CsNdS2 (P63/mmc): theory against experiment

Lattice constant c
- calculated, DFT (PBEsol): 15.79 Å
- experiment: 16.043 Å

Lattice constant a
- calculated, DFT (PBEsol): 4.16 Å
- experiment: 4.205 Å